Computed values

Compound, Space group, Case, Method, Result, measured
Ta3WC4, #166, +1% uniaxial strain along [0001], PBEsol, cell length a 3.117 angstrom; lattice parameter c 30.89 angstrom; density 14.85 g/cc; mean nearest-neighbour distance 2.205 angstrom; shortest Ta nearest-neighbour distance 2.212 angstrom; maximum first-shell Ta–neighbour separation r_max 2.225 angstrom, -
demicheleite-(Cl) (BiSCl), #62, -, r2SCAN+D3(BJ), cell length a 7.808 angstrom; lattice constant b 3.989 angstrom; lattice parameter c 9.919 angstrom; density 5.945 g/cc; mean nearest-neighbour distance 2.712 angstrom; shortest S nearest-neighbour distance 2.614 angstrom, "a = 7.75, b = 3.994, c = 9.976 Å (powder X-ray diffraction, on the paper's own axes), density = 6.04 g/cm³ (298 K, X-ray)"
HfV3O8, Pmmm, +3% biaxial strain in the (001) plane, PBEsol, cell length a 3.046 angstrom; lattice constant b 6.726 angstrom; lattice parameter c 6.464 angstrom; density 5.758 g/cc; mean nearest-neighbour distance 1.970 angstrom; shortest V nearest-neighbour distance 1.922 angstrom, -
AuIn2Sb2, #2, -, PBEsol, cell length a 6.499 angstrom; lattice constant b 6.555 angstrom; lattice parameter c 6.620 angstrom; density 9.057 g/cc; mean nearest-neighbour distance 2.856 angstrom; shortest In nearest-neighbour distance 2.854 angstrom, -